Simulation summary

rubidium selenide (Rb2Se) [Fdd2] | PET-OMat-S (machine-learned potential) | cell volume per atom: 43.1 Å³/atom [experimental value: Rb2Se (Fm-3m): volume 42.97 Å³/atom (diffraction)]
NbMoAg2Al4 [P-4m2] | MS-PBEl | cell volume per atom: 16.0 Å³/atom